DFT results

PBEsol run on hcp Zn finished: electronic density of states near the Fermi level (within about 0.2 eV) = 0.181 states/eV per atom, Fermi-surface average of vF = 14.29 10⁵ m/s
HSE06 run on NaCaF3 (Pm-3m) finished: theoretical minimum direct band gap = 7.245 eV
GW (G0W0 from PBE) run on zinc blende ZnO finished: theoretical band gap Eg = 1.81 eV [measured: band gap = 3.27 eV (zinc blende)]
PBEsol run on GaAlN2 (P3m1) finished: lowest Γ-point phonon frequency excluding acoustic modes (imaginary reported as negative) = 181.2 cm-1, average lattice thermal conductivity at 300 K = 174.0 W m⁻¹ K⁻¹, lattice thermal conductivity perpendicular to the c axis at 300 K = 199.9 W m⁻¹ K⁻¹, lattice thermal conductivity κL along c at 300 K = 122.2 W m⁻¹ K⁻¹, direction-averaged lattice contribution to the thermal conductivity at 300 K with every element isotopically pure = 186.6 W m⁻¹ K⁻¹
PET-OMAD-S (machine-learned potential) run on Hf3TiB8 (P6/mmm) finished: formation enthalpy = -1.05 eV/atom
PW91 run on MgZnSSe (Pmm2), under biaxial strain of +2.4% in the (010) plane finished: hole conductivity effective mass (directional harmonic mean) = 0.398 m_e, total energy per atom referenced to zero strain = 7.873 meV/atom, direction-averaged in-plane stress σip (positive for tension) = 2.180 GPa
PBEsol run on defect chalcopyrite HgAl2Te4 finished: mean atomic volume = 31.7 A^3/atom
PBEsol+D3 run on Na3As-type Li3P, under biaxial strain of +2% in the (0001) plane finished: mean atomic volume = 14.6 A^3/atom [measured: unstrained Li3P (P63/mmc): volume = 14.63 Å³/atom (167 K, diffraction)]
PET-OMAD-S (machine-learned potential) run on LaYO3 (P-6m2) finished: C11 = 126.2 GPa, C12 = 85.75 GPa, C13 = 54.65 GPa, C33 = 290.1 GPa, C44 = -0.63 GPa
PET-OMAD-S (machine-learned potential) run on fluorite-type BaF2 finished: mean atomic volume = 19.5 A^3/atom [measured: volume = 19.86 Å³/atom (diffraction)]
LDA run on C54 TiSi2 (Fddd), -0.75% uniaxial deformation along [010] finished: mean atomic volume = 13.4 A^3/atom [measured: unstrained TiSi2 (Fddd): volume = 14.14 Å³/atom (diffraction)]
non-SCC DFTB (tight binding) run on BN (F-43m), -1.2% uniaxial deformation along [110] finished: mean atomic volume = 6.3 A^3/atom [measured: unstrained BN (F-43m): volume = 5.91 Å³/atom (diffraction)]